PET-OMat-S (machine-learned potential) predicts that Sc5Al2N7 (R-3m) ((0001) biaxial strain, ε = +1.5%) has a ΔE vs. the undeformed cell of 7.084 meV/atom and an average of the two in-plane principal stresses (tension taken as positive) of 6.959 GPa.

PW91 predicts that AgCu2Au (P3m1) has a density of states within about 0.2 eV of the Fermi energy of 0.288 states/eV per atom and an average electron speed at the Fermi level of 11.26 10⁵ m/s.

PET-MAD-S 1.6+D3(BJ) (machine-learned potential) gives TaMo2ReS8 (Pmm2) (+1% biaxial strain in the (010) plane) a cell volume per atom of 18.3 Å^3/atom.

PBE gives ordered FeGa0.6Al0.4 (C2/m) a cell volume per atom of 12.7 Å^3/atom.

RPBE+D3 gives lithium fluoride (Fm-3m) ((001) biaxial strain, ε = -0.5%) a calculated energy gap of 9.08 eV. Experimentally, unstrained LiF (Fm-3m) has a band gap of 13.7 eV (single crystal, direct).

PBE gives zinc metastannate (R3c) ((0001) biaxial strain, ε = +1%) a CBM effective mass of 0.17 mₑ.

PET-OMat-S (machine-learned potential) gives Ag3In4Sb (Pm) (remark: without LO-TO splitting) an ω_max(Γ) of 141 1/cm.

PBE predicts that lithium hydride (Fm-3m) ((111) biaxial strain, ε = -2%) has a calculated minimum direct energy gap of 2.934 eV.

PET-MAD-S 1.6 (machine-learned potential) gives HfZrNbN3 (P3m1) (remark: without LO-TO splitting) an ω_max(Γ) of 522 1/cm.

r2SCAN predicts that Cu (Fm-3m) has a cell volume per atom of 11.5 Å^3/atom. Measurements on it find a volume of 11.81 Å³/atom (diffraction).

r2SCAN predicts that Sr2Hf2O5Te (I422) has a cell volume per atom of 16.7 Å^3/atom.

LDA predicts that Fe7Pd (Cmmm) (under uniaxial strain of -1% in the [100] direction) has a net magnetization of 2.14 μB/atom.